{"formula": "NiO", "sg": "R-3m", "xc": "PBE+rVV10L+U", "net spin moment [Bohr magnetons per atom]": 0.0}
{"formula": "PdCoGe", "sg": "P4/nmm", "xc": "PBEsol", "net spin moment [Bohr magnetons per atom]": 0.1}
{"formula": "CrSc₂O₅", "sg": "Cmc2₁", "xc": "PBE+U", "net spin moment [Bohr magnetons per atom]": 0.2}
{"formula": "cubic perovskite TiEuO₃", "case": "+2.4% biaxial strain in (110), no Poisson relaxation", "lab value": "unstrained TiEuO3 (perovskite, slightly tetragonal at low temperature, I4/mcm): saturation moment per atom 1.346 μB (powder, SQUID magnetometry)", "xc": "PBEsol", "net spin moment [Bohr magnetons per atom]": 1.4}
{"formula": "EuCu2Sb2", "sg": "P4/nmm", "xc": "PBE+U", "net spin moment [Bohr magnetons per atom]": 1.4}
{"formula": "normal spinel Ga₂MnO₄", "xc": "r²SCAN", "net spin moment [Bohr magnetons per atom]": 0.0}
{"formula": "Ni3Pd", "sg": "C2/m", "lab value": "Ni0.75Pd0.25 (alloy, Fm-3m): saturation moment per atom 0.59 μB", "xc": "PBEsol", "net spin moment [Bohr magnetons per atom]": 0.6}
{"formula": "NbHf₂TiO₈", "sg": "P2", "case": "[010] axis strained uniaxially by -1.5%", "xc": "vdW-DF-cx", "net spin moment [Bohr magnetons per atom]": 0.1}
{"formula": "MoTaV₂O₈", "sg": "Cmmm", "case": "[100] axis strained uniaxially by -0.75%", "xc": "PBE", "net spin moment [Bohr magnetons per atom]": 0.4}
{"formula": "Ag₂AuCo", "sg": "Pmm2", "case": "ferromagnetic configuration", "xc": "PBEsol", "net spin moment [Bohr magnetons per atom]": 0.4}
{"formula": "Sn₂FeMnCo", "sg": "Pbcm", "xc": "PBE", "net spin moment [Bohr magnetons per atom]": 0.0}
{"formula": "NiMgK₂F₆", "sg": "Fm-3m", "case": "under an applied pressure of 5 GPa", "xc": "B3LYP", "net spin moment [Bohr magnetons per atom]": 0.2}